First-principles data

r²SCAN predicts that ZrTl2Ga (Fmmm) has a volume of 21.9 Å³/atom.
HSE predicts that Pb5Se2Te3 (R-3m) has a volume of 32.4 Å³/atom.
Stillinger-Weber (force field) gives CdHgZn2Te4 (Pm) a volume of 30.9 Å³/atom.
PET-MAD-S 1.6 (machine-learned potential) gives Hf3ZrIn4N8 (I4mm) a volume of 12.3 Å³/atom.
GGA-PBEsol predicts that Mg3Y3Au2Ga (P-62m) has a volume of 22.1 Å³/atom.
r²SCAN gives V4SeS3 (Pm) a volume of 14.1 Å³/atom.
PET-OMat-S (machine-learned potential) predicts that SnGe2SeTe2 (Cm) has a volume of 28.7 Å³/atom.
In experiments on SrSeO3 (P21/m), the volume is 15.29 Å³/atom (295 K, diffraction). r²SCAN predicts that SrSeO3 (P21/m) has a volume of 15.4 Å³/atom.
r²SCAN predicts that Pd2Au8Ag (C2/m) has a volume of 17.0 Å³/atom.
r²SCAN gives Cu8Te3SeS4 (P1) a volume of 20.1 Å³/atom.
r²SCAN predicts that TaGe (F-43m) has a volume of 24.6 Å³/atom.
r²SCAN gives Fe2Co (P-3m1) a volume of 11.4 Å³/atom.
LDA predicts that Co11Pb4Si (Pm-3m) has a volume of 12.8 Å³/atom.
PET-OMat-S (machine-learned potential) predicts that GeC (P42/mnm) has a volume of 12.8 Å³/atom.
r²SCAN gives La2Ru2Al (C2/c) a volume of 22.3 Å³/atom.
mBEEF gives CsRbSr2Cl6 (Cmmm) a volume of 35.7 Å³/atom.